Calculated properties

Compound; Symmetry; Theory; Remark; Result; experiment
YScGe; P-62m; r²SCAN; -; atomic volume 23.1 Å3/atom; -
CsCl-type strontium sulphide; -; r²SCAN; -; total magnetic moment per atom 0.00 μ_B/atom; -
Li7Rh; P6_3/mmc; r²SCAN; -; atomic volume 15.9 Å3/atom; -
KMnVO4; P-3; r2SCAN+U; -; atomic volume 16.2 Å3/atom; KMnVO4 (P21/c): volume 14.10 Å³/atom (293 K, diffraction)
Sc4Fe2AlSi3; Cm; r²SCAN; -; "maximum local magnetic moment 2.03 Bohr magnetons; spontaneous magnetization 0.01 T; unsigned degree of spin polarisation at EF 3 %; energy by which FM order is favored over the best competing order -30 meV per magnetic atom"; -
CsFeO3; Pbcm; r²SCAN; the magnetic order is undecided; total magnetic moment per atom 0.00 μ_B/atom; -
Na(HF)2F·H2O; C222_1; r2SCAN+rVV10; -; atomic volume 9.8 Å3/atom; -
bismuth manganite (BiMnO3); Pc; r2SCAN+U+rVV10; -; total magnetic moment per atom 0.80 μ_B/atom; BiMnO3 (monoclinic distorted perovskite, C2/c): saturation moment per atom 0.784 μB (magnetization)
LiLa4NiO8; Cmmm; r2SCAN+U; -; calculated minimum direct energy gap 2.14 eV; -
YNbCo4Sn2; I4_1/amd; r²SCAN; -; "maximum local magnetic moment 1.24 Bohr magnetons; spontaneous magnetization 0.38 T; unsigned degree of spin polarisation at EF 99 %; energy by which FM order is favored over the best competing order 100 meV per magnetic atom"; -
IrTeI; F-43m; HSE06; -; calculated minimum direct energy gap 1.71 eV; -
Y3Cu4Si4; Immm; r²SCAN; -; bulk modulus B0 114 GPa; -